crystal & space group & case & theory & remark & result & lab value \\
\hline
Mo$_2$CrRuN$_4$ & P$\bar{3}$m1 & P$\bar{3}$m1 ordering, 18% unlike pairs & HSE12s & - & calculated band gap E$_g$ 0.0 eV & - \\
UCuAs2 & P4/nmm & - & LDA & - & net spin moment 0.5 Bohr magnetons per atom & net moment = 0.318 μB/atom (by magnetic measurements, on a single crystal) \\
Cs$_4$K$_2$SbP & P$\bar{6}$m2 & +1% [0001] uniaxial strain & PBEsol & - & volume 45 Å3/atom & - \\
KBaAs & F$\bar{4}$3m & - & LDA & - & isotropic shear modulus μ (Hill approximation) 11.83 GPa; aggregate Young's modulus Y (VRH) 30.96 GPa; C11 47.85 GPa; C12 16.39 GPa; C44 9.77 GPa & - \\
CoNi$_2$AuIn$_2$ & P$\bar{4}$m2 & - & PBEsol+DMFT & not the ground state & largest long-lived d-shell local moment in the paramagnetic state 1.372 μB; max. d-shell μ$_{inst}$ 1.750 μB; ratio of the quasiparticle effective mass to the band mass 3.949 & - \\
VTe$_2$ & P$\bar{3}$m1 & - & HISS & - & largest atomic spin magnetic moment 2.000 μB & - \\
NiCr$_2$SnO$_6$ & R3 & - & SevenNet-0 (machine-learned potential) & - & volume 11 Å3/atom & - \\
VSiP & P4/nmm & - & r2SCAN & - & B$_0$ 173 GPa & - \\
K$_3$AsP$_2$ & C2/c & +1.6% [100] uniaxial strain & LDA & - & strain energy E$_s$ -0.060 meV per atom; σ$_{uniaxial}$ (tensile > 0) 0.082 GPa & - \\
V$_2$WFe$_2$ & R$\bar{3}$m & - & MACE-MPA-0 (machine-learned potential) & - & volume 13 Å3/atom & - \\
Rb4Te3Se & Pm & - & r2SCAN & - & ΔE$_f$ -1.0 eV atom⁻¹ & - \\
In2Ga2Al3Sb7 & R3m & - & r2SCAN & doubtful: the gap is so narrow that the bands may be inverted & direction-averaged hole mass m$_h$ (harmonic mean) 0.085 mₑ & - \\
C6H16ClIN2Zn & C2/c & - & SevenNet-l3i5+D3(BJ) (machine-learned potential) & - & lowest zone-centre optic mode frequency (negative when imaginary) 18.83 cm-1 & - \\
montroydite (HgO) & Pnma & -2.4% biaxial strain in the (010) plane & rev-vdW-DF2 & - & volume 16 Å3/atom & unstrained HgO (Pnma): volume = 16.07 Å³/atom (diffraction) \\
Ti$_5$MoRh$_4$ & P4/mmm & - & PBEsol & - & volume 15 Å3/atom & - \\
ZnCd$_4$Se$_5$ & I$\bar{4}$ & - & PBEsol & - & electron band mass 0.06 mₑ & - \\
HfAgZn$_2$ & Fm$\bar{3}$m & - & vdW-DF-cx & - & mean density of states in a window of roughly ±0.2 eV centred on E$_F$ 0.455 states/eV per atom; mean Fermi velocity ⟨v$_F$⟩ 5.300 10⁵ m/s; isotropic shear modulus μ (Hill approximation) 38.91 GPa; aggregate Young's modulus Y (VRH) 104.7 GPa; C11 135.6 GPa; C12 101.1 GPa & - \\
WCo$_6$ & I4/mmm & - & r2SCAN & - & net spin moment 1.5 Bohr magnetons per atom & - \\
AuCl$_{4}$K & P2$_{1}$/c, no. 14 & under uniaxial strain of +2.4% in the [010] direction & GLLB-SC & - & calculated minimum direct energy gap 2.726 eV & - \\
Mg$_3$Nb$_2$S$_8$ & C2/m & - & HSE06 & - & calculated band gap E$_g$ 2.6 eV & - \\
HfSn$_4$S$_4$Se$_6$ & P3m1 & (0001) plane strained biaxially by +1% & rev-vdW-DF2 & - & median optical transition energy 3.661 eV; strain energy E$_s$ 1.866 meV per atom; ⟨σ$_∥$⟩ (tension positive) 1.226 GPa & - \\
C4H6Se4 & P21/c & on the lattice of C4H6S4 & rVV10 & - & B$_0$ 30 GPa & - \\
FePt$_3$Ni$_{12}$ & P4/mmm & under 8 GPa pressure & PBEsol & - & mean density of states in a window of roughly ±0.4 eV centred on E$_F$ 1.338 states/eV per atom; DOS spin polarization near E$_F$ -45.06 %; largest atomic spin magnetic moment 2.775 μB & - \\
PuBr$_3$ & P6$_3$/m & - & r2SCAN & doubtful & calculated band gap E$_g$ 0.0 eV & - \\
CaAt$_2$ & P$\bar{3}$m1 & +3% biaxial (0001) strain at constant perpendicular cell length & LDA (VWN) & - & electron band mass 0.21 mₑ & - \\
ReW$_{2}$S$_{4}$Se$_{2}$ & No. 8 & under 4 GPa & r2SCAN+D3(BJ) & - & d$_{max}$ from S to its first coordination shell 2.402 Å; relative volume variation -6.623 % & - \\
SO$_2$ & Aea2 & under 0.5 GPa pressure & r2SCAN+D3(BJ) & - & volume 16 Å3/atom & SO2 (Aea2) at ambient pressure: volume = 18.45 Å³/atom (143 K, diffraction) \\
Lu3Ru2Zn4 & C2/m & - & SG4 & - & calculated band gap E$_g$ 0.0 eV & - \\
C15 HfCo$_2$ & Fd$\bar{3}$m & - & PBEsol & - & B$_0$ 192 GPa & bulk modulus = 167 GPa \\
Pb4CdSeTe4 & I4/mmm & - & WC & - & ΔE$_f$ -0.4 eV atom⁻¹ & - \\
PtSbS & P2$_1$3 & under 4 GPa pressure & MACE-MPA-0 (machine-learned potential) & - & volume 20 Å3/atom & - \\
RbBeSb & P6$_3$/mmc & - & PBEsol & without LO-TO splitting & top zone-centre optical mode 493 cm-1 & - \\